When Nd4CdS5F4 (P4/nmm) is calculated with r2SCAN (remark: 4f levels left out), the calculated band gap Eg is 1.8 eV.

When LaCu2Si2 (I4/mmm) is calculated with r2SCAN, the mass per unit volume is 6.28 g/cc, the ΔE vs. competing phases is -60 meV per atom, the E_coh is 4.83 eV per atom and the total DOS at the Fermi energy is 0.28 per eV per atom.

We ran r2SCAN on the (11-20) surface of ZnAl2Ir2O7 (R3m) and found that its surface energy per unit area is 2.1 J/m^2.

When TiNb4AlSn2 (I4/mcm) is calculated with PBEsol, the formation enthalpy is -0.3 eV per atom.

We ran r2SCAN+rVV10 on Rb2SeCl6 (Fm-3m) and found that its formation enthalpy is -1.4 eV per atom.

We ran r2SCAN on Na2ThAs2 (P63/mmc) and found that its magnetic moment is 0.0 μ_B/atom.

When the (0001) surface of BaTh2N3 (P-3m1) is calculated with r2SCAN, the surface energy per unit area is 0.8 J/m^2.

When K2HfO3 (Pnma) is calculated with r2SCAN, the electronic part of the relative permittivity at the r²SCAN level is 2.85.

When Nb3Os2CuSn3 (P-62m) is calculated with r2SCAN, the formation enthalpy is 0.0 eV per atom.

We ran r2SCAN on Pt2NiAl (I4/mmm) and found that its magnetic moment is 0.0 μ_B/atom.

We ran DD-RSH-CAM with spin-orbit coupling on CsLiCl2 (P4/nmm) and found that its calculated energy by which the lowest direct gap exceeds the band gap with the DD-RSH-CAM functional is 0.18 eV.

We ran r2SCAN on Th3C2N (P-3m1) and found that its formation enthalpy is -0.9 eV per atom.

We ran VASP (PBEsol) on CdTe containing 10^20.5 Li atoms/cm³, grown at 1000 °C and anion richness 1 (0 = anion-poor, 1 = anion-rich) and found that its common logarithm of the number of holes per cubic centimeter is 20.02, its acceptor level above the valence band maximum is 0.0498 eV, its solid solubility as log10(atoms/cm³) is 21.42 and its dopant chemical potential relative to saturation is -0.161 eV.

When ZnTe containing 10^16.9 As atoms/cm³, grown at 700 °C and anion richness 0.5 (0 = anion-poor, 1 = anion-rich) is calculated with VASP (PBEsol with hybrid band edges) (remark: in holes, at the solubility limit), the doping limit in cm⁻³ (log10) is 18.28.

When MoO(PO4) (Cc) is measured, the volume is 12.23 Å³/atom (300 K, diffraction). We ran r2SCAN on MoO(PO4) (P4/n) and found that its cell volume per atom is 12 A^3/atom.

We ran r2SCAN+rVV10 on the (001) surface of Lu3SbSe6 (Fdd2) and found that its surface energy per unit area is 0.5 J/m^2.

Experimentally, Zn2(AsO4)(OH) (Pnnm) has a formation enthalpy of -1402 kJ/mol (powder, 298.15 K, acid-solution calorimetry in 5 N HCl). When adamite (Zn2(AsO4)(OH)) is calculated with r2SCAN+rVV10, the formation enthalpy is -1.5 eV per atom.

We ran HSE06 on Tl2TiO3 (Cmc21) and found that its calculated band gap Eg is 2.8 eV.

We ran r2SCAN on the (001) surface of LaRhSi3 (I4mm) and found that its dissociative adsorption barrier of gas-phase H2 (r2SCAN) is 0.35 eV, its TS energy for H2 bond scission calculated with the r2SCAN meta-GGA is 0.35 eV and its energy of dissociatively adsorbed H2 with adjacent fragments, using the r²SCAN functional is -0.20 eV.

We ran VASP (mBJ) on 1e15 cm⁻³ doped AlGaAs2 of thickness 0.5 µm (remark: an upper limit) and found that its log₁₀ J_tun at breakdown is -20 A/cm².

When MgBH (R-3m) is calculated with r2SCAN, the cell volume per atom is 10 A^3/atom.

When the (111) surface of CaLuPd2 (Fm-3m) is calculated with r2SCAN, the surface energy per unit area is 1.0 J/m^2.

We ran r2SCAN+rVV10 on the (21-30) surface of Ba3ScTe2S3 (P63/mcm) and found that its vacuum work function is 2.2 eV.

We ran PBE on PaO2F (P-3m1) and found that its cell volume per atom is 14 A^3/atom.

We ran VASP (PBE) on +0.5%-strained Si(111) with a mixed 2:1 H/Cl termination and found that its reaction energy for surface grafting is -0.220 eV per site and its electron affinity (E_vac − EC) is 4.64 eV.

We ran PBE on LiNi2P2 (I4/mmm) and found that its calculated band gap Eg is 0.0 eV.

We ran r2SCAN on EuCuP (P63/mmc) and found that its maximum atomic magnetic moment μ_max is 6.79 μB, its μ_0M_s is 1.40 T, its magnitude of the spin polarisation P at the Fermi energy is 96 % and its min(E_non-FM) − EFM is 37 meV per magnetic atom.

When La2Zr3Pt3 (Cmcm) is calculated with a learned potential, which relaxed it where DFT didn't, the MLFF-relaxed volume is 22.08 A^3/atom, the formation energy (MLIP relaxation, no DFT) is -0.778 eV per atom and the energy above hull (E_hull) from relaxation with only a machine learning interatomic potential is 92 meV per atom.

When Ag3TaS4 (P-43m) is calculated with r2SCAN, the mass per unit volume is 5.57 g/cc, the ΔE vs. competing phases is 27 meV per atom and the E_coh is 4.10 eV per atom.

We ran r2SCAN on ThIrP (I41md) and found that its magnetic moment is 0.0 μ_B/atom.

When the (110) surface of CrTiO5 (Cmc21) (nonmagnetic calculation) is calculated with r2SCAN+rVV10, the VBM depth below vacuum is 8.3 eV.

We ran VASP (PBEsol with hybrid band edges) on SnS containing 10^19.55 Na atoms/cm³, grown at 500 °C and anion richness 1 (0 = anion-poor, 1 = anion-rich) (remark: in holes, at the solubility limit) and found that its doping limit in cm⁻³ (log10) is 20.23.